First-principles data

N2H3I3 (space group #11); r²SCAN+rVV10; NN N–H separation: 1.02 Å; NN N–I separation: 2.14 Å
spinel ZnAl2S4; GW (G₀W₀@r²SCAN); calculated lowest direct bandgap: 4.01 eV; spectral weight of the quasiparticle peak at the VBM: 0.79; spectral weight of the quasiparticle peak at the CBM: 0.82; calculated fundamental gap including spin–orbit effects: 3.97 eV; calculated lowest direct bandgap including spin-orbit interaction: 3.97 eV; vs measured: band gap 3.42 eV (spinel)
Ba2In2O5 (space group P4/mmm); HSE; calculated lowest direct bandgap: 2.31 eV; calculated fundamental gap including spin–orbit effects: 1.45 eV; vs measured: Ba2In2O5 (Ima2): optical gap 2.94 eV (at an unstated temperature, by diffuse reflectance spectroscopy, on a polycrystal)
Ag12GaAl6 (space group #148); r²SCAN; energy width ΔE of the hyperbolic window: 0.00 eV; mean interband ε″ (800–2500 nm): 49
Cs3GaAs2 (space group P21/c); r²SCAN+rVV10; NN Ga–As separation: 2.32 Å; NN Cs–As separation: 3.51 Å; NN Cs–Ga separation: 3.56 Å
Y5Mg4Hf (space group #123); r²SCAN; magnetic moment per atom: 0.07 Bohr magnetons per atom
CoAlCr4S8 (space group #216); r²SCAN; heat of formation: -1.04 eV per atom
Er3Fe4Ge4 (space group #71); r²SCAN; maximum sphere-projected spin moment m_s without 4f moments: 2.63 μ_B; energy by which the best altermagnetic configuration is favored over the best non-altermagnetic one: -191 meV per magnetic atom
Li4Pd3PtO8 (space group #12); r²SCAN; heat of formation: -1.19 eV per atom
La3ZnSi2 (space group #62); r²SCAN; μ_0M: 0.069 T; spin polarization P at the Fermi energy: 72 %
CaAgGa (space group #44); r²SCAN; ε″ (interband, 3 eV): 7.8; ε″ (interband, 5 eV): 4.6
BaSn4 (space group Cmcm); r²SCAN (remark: metallic, and in good metals electrons carry most of the heat); ratio of bulk to shear moduli (K/G): 2.16; longitudinal sound velocity: 3.21 km s⁻¹; transverse speed of sound: 1.72 km s⁻¹; average sound velocity: 1.92 km s⁻¹; Θ_D: 182 K; minimum phonon thermal conductivity: 0.38 W/(m K)